Computed values

With revPBE, we obtain for TiCoNi2Ge4 in No. 6 (remark: doubtful: it includes the strain energy of another functional's geometry) a heat of formation of -0.17 eV/atom.

With DFT-LDA, we obtain for CrF2 (chromium difluoride) in No. 14 a softest optical mode frequency at q = 0 (negative if unstable) of 59.83 1/cm.

Calculations on Sc2GeSiO7 in Cm with DFT-LDA (remark: doubtful) yield a hole effective mass (harmonic mean over directions) of 2.645 mₑ.

With r2SCAN+rVV10, we obtain for WMoSe2Te2 in No. 156 (-1% biaxial strain in the (0001) plane) (remark: doubtful: the k-points may have missed a band edge, or a crossing of bands) a calculated VBM–CBM gap of 0.74 eV.

In experiments on CrVO4 (Cmcm), the volume is 11.38 Å³/atom (diffraction). With GGA-PBE, we obtain for CrVO4 (chromium orthovanadate) in No. 65 (started as P2/m) a mean atomic volume of 9.8 A^3/atom.

With GGA-PBE, we obtain for Ti2CO2 in No. 119 (at 4 GPa) a softest optical mode frequency at q = 0 (negative if unstable) of 164.0 1/cm.

Calculations on Cd2STe in No. 156 with PBE+D3 yield a second-order elastic constant C44 of 8.04 GPa, a Poisson's ratio (Voigt–Reuss–Hill average) of 0.390, a vL (polycrystal) of 3.371 km s⁻¹, a transverse acoustic velocity vT in polycrystalline form of 1.432 km s⁻¹ and a Debye temperature from elastic constants of 154.7 K.

Calculations on W2MoCrC4 in No. 8 with r2SCAN meta-GGA yield a near-Fermi-level density of states (DOS, window half-width ≈ 0.4 eV) of 0.226 states/eV per atom and an energy difference ΔE with respect to the Pmm2 arrangement having 44% dissimilar-atom pairs of -3.800 meV per atom.

With DFT-LDA, we obtain for Fe6GaSb in No. 187 (no spin) a near-Fermi-level density of states (DOS, window half-width ≈ 0.2 eV) of 2.619 states/eV per atom.

With MACE-MPA-0 (machine-learned potential), we obtain for σ-Ta2Al (+1% uniaxial strain along [110], other dimensions held) a strain energy of 1.525 meV per atom and a uniaxial stress σ (positive in tension) of 2.846 GPa.

Calculations on In6P3As2Sb in No. 156 (-1.5% biaxial strain in the (0001) plane, other dimensions held) with MACE-MPA-0+D3(BJ) (machine-learned potential) yield a strain energy of 5.798 meV per atom and an average of the two in-plane principal stresses (tension taken as positive) of -2.277 GPa.

With GGA-PBEsol, we obtain for HfZrGe2O8 in P422 (+2.4% biaxial strain in the (001) plane) a lattice parameter along the a axis of 5.220 Å, a cell length c of 4.624 Å, a calculated density of 7.155 g/cm^3, a ⟨dNN⟩ of 1.868 Å, a shortest Ge nearest-neighbour distance of 1.798 Å and a d_max from Ge to its first coordination shell of 1.798 Å.

With r2SCAN+D3(BJ), we obtain for Sc2AlB3N6 in P3m1 a calculated density of 3.047 g/cm^3, a ⟨dNN⟩ of 1.787 Å, a lattice parameter along the a axis of 2.700 Å, a cell length c of 20.15 Å and an average Sc-site bond length (first coordination sphere) of 2.111 Å.

Calculations on SrMnPbBi in I4/mmm with PW91 (remark: not the ground state) yield a near-Fermi-level density of states (DOS, window half-width ≈ 0.2 eV) of 0.883 states/eV per atom, a spin polarization near the Fermi level of -20.16 % and a largest single-site spin moment (m_max) of 3.785 Bohr magnetons.

Calculations on a nanosheet of HfSnSeSTe2 with GGA-PBEsol yield a near-Fermi-level density of states (DOS, window half-width ≈ 0.2 eV) of 0.180 states/eV per atom.

Calculations on FeCoNi2 in Cmmm with rSCAN (remark: doubtful: it includes the strain energy of another functional's geometry) yield a heat of formation of -0.08 eV/atom.

Calculations on TiMoN2 in No. 166 with optB88-vdW yield a near-Fermi-level density of states (DOS, window half-width ≈ 0.2 eV) of 0.562 states/eV per atom and a ⟨vF⟩ of 5.164 10⁵ m/s.

With GGA-PBEsol, we obtain for PbSi3CGe3 in No. 160 a near-Fermi-level density of states (DOS, window half-width ≈ 0.2 eV) of 0.272 states/eV per atom.

With AM05, we obtain for HfNbN2 in No. 12 (remark: doubtful: it includes the strain energy of another functional's geometry) a configurational energy (C2/m ordering taken as zero) of 18.13 meV per atom.

With GGA-PBE, we obtain for SnGeTe2 in No. 166 a heat of formation of -0.18 eV/atom.

With vdW-DF-cx, we obtain for CrFeO3 in No. 161 a total magnetic moment per atom of 0.00 μB per atom.

Calculations on CoNiSi4 in No. 12 with GGA-PBE yield a near-Fermi-level density of states (DOS, window half-width ≈ 0.4 eV) of 0.196 states/eV per atom.

In experiments on WS2 (P63/mmc), the band gap is 1.4 eV (indirect, bulk). Calculations on 2H-tungsten disulphide in No. 194 with GW (G0W0@PBE) yield a calculated VBM–CBM gap of 1.47 eV.

With GGA-PBEsol, we obtain for Cr2Tl in I4/mmm (+3% biaxial strain in the (001) plane, other dimensions held) a ⟨dNN⟩ of 2.589 Å, a shortest Cr nearest-neighbour distance of 2.434 Å and a d_max from Cr to its first coordination shell of 2.434 Å.

With HSE06 hybrid DFT, we obtain for Li2MnV3O8 in No. 160 a calculated VBM–CBM gap of 1.74 eV.

With GLLB-SC, we obtain for pyrochlore cadmium pyroantimonate a calculated smallest valence-to-conduction band gap at the same k-point of 2.173 eV.

Calculations on α-tungsten(VI) oxide in No. 129 with PW91 (remark: without LO-TO splitting) yield a highest Γ-point phonon frequency of 1012 1/cm.

As measured, unstrained NbC (Fm-3m) has a zone-centre TO phonon of 17 THz, or 567 cm⁻¹ (zone-centre optical mode, TO and LO not distinguished). Calculations on rock-salt NbC in Fm-3m (on the lattice of NbN) with GGA-PBE (remark: without LO-TO splitting) yield a highest Γ-point phonon frequency of 561 1/cm.

Calculations on Al6Ga2P7N in No. 8 with GGA-PBE yield a lattice parameter along the a axis of 13.16 Å, a b of 7.576 Å, a cell length c of 6.198 Å, a calculated density of 2.860 g/cm^3, a ⟨dNN⟩ of 2.236 Å and an interaxial angle β in the conventional cell of 90.13 deg.

Calculations on BaMnSb2 in No. 139 (-0.75% uniaxial strain along [001]) with HSE03 yield a calculated VBM–CBM gap of 0.00 eV.

Calculations on In2AlGaO6 in R3 (at 3 GPa) with RPBE yield a calculated VBM–CBM gap of 2.40 eV.

With GGA-PBE, we obtain for La2Au2SnAs in P-6m2 (-3% biaxial strain in the (0001) plane) a lattice parameter along the a axis of 4.530 Å, a cell length c of 8.540 Å, a calculated density of 9.466 g/cm^3, a ⟨dNN⟩ of 2.859 Å, a shortest As nearest-neighbour distance of 2.616 Å and a d_max from As to its first coordination shell of 2.616 Å.